With revPBE+D3(BJ), we obtain for rock-salt strontium monosulfide a V/N of 26.8 Å^3/atom. As measured, it has a volume of 27.26 Å³/atom (diffraction). With rVV10, we obtain for a sheet of Th2SeS5 (Pm) (2 layers) a hole conductivity effective mass (directional harmonic mean) of 0.826 m_e.